DFT results

1. tetragonal MgF2 (110), 16.4 Å slab: DFT-PBE calculated Eg (direct) 6.015 eV; vs observed: bulk MgF2 (P42/mnm): band gap 12.4 eV (reflectance)
2. orthorhombic ordered Ga0.25Al0.75N (100) [Pmn21, #31], 4.7 Å slab: PBE0@PBE calculated Eg (direct) 3.798 eV; vs observed: Ga0.25Al0.75N (alloy, P63mc): band gap 5.2 eV (film, doped, 295 K, photoluminescence)
3. GeSiO4 [P21/c], (001) surface, 4.7 Å film: DFT-PBE calculated Eg (direct) 4.130 eV
4. rhombohedral BiSbTe3 [R-3m, #166], free-standing 2D crystal, 1-layer: r2SCAN+D3(BJ) calculated Eg (direct) 1.192 eV
5. rhombohedral GeBiSbTe4 [R3m, #160], free-standing 2D crystal, 2-layer-thick film: r2SCAN+rVV10 calculated Eg (direct) 0.603 eV; vs observed: bulk GeBiSbTe4 (trigonal, R-3m): band gap 0.2 eV
6. PbBrI [R3m], sheet, 3 layers: rSCAN calculated Eg (direct) 2.716 eV
7. monoclinic WMo2S3Se3 [Cm, #8], free-standing 2D crystal, 2-layer-thick film: GLLB-SC calculated Eg (direct) 1.806 eV
8. TiO2(B) [C2/m], (110) surface, 7.1 Å film: DFT-PBEsol calculated Eg (direct) 2.943 eV; vs observed: bulk TiO2 (anatase, I41/amd): smallest direct gap 3.5 eV
9. zinc-blende SiGe [F-43m]: GLLB-SC calculated Eg (direct) 1.938 eV
10. orthorhombic ordered Ge0.25Si0.75O2 [Cmmm, #65]: DFT-PBE calculated Eg (direct) 3.550 eV
11. rhombohedral ordered Mg0.5Cd0.5Te (11-20) [R3m, #160], 4.6 Å slab: DFT-PBE calculated Eg (direct) 2.369 eV
12. ScInN2 [P4/mmm], (110) surface, 4.6 Å film: DFT-PBEsol (remark: doubtful: the gap is so narrow that the bands may be crossed or inverted) calculated Eg (direct) 0.601 eV
13. trigonal SnSi5C6 (10-10) [P31m, #157], 9.5 Å slab: DFT (LDA) calculated Eg (direct) 2.124 eV
14. monoclinic ordered In0.25Ga0.75Se [Cm, #8], free-standing 2D crystal, 1-layer: HSE06@PBE calculated Eg (direct) 2.706 eV
15. α-GeSe [Pnma, #62], free-standing 2D crystal, 2-layer-thick film: DFT-HSE06 calculated Eg (direct) 1.540 eV; vs observed: GeSe (Pnma): smallest direct gap 1.52 eV (nanostructure, 4 layers, diffuse reflectance)
16. orthorhombic Pb3Se2Te [Immm, #71]: LAK calculated Eg (direct) 0.929 eV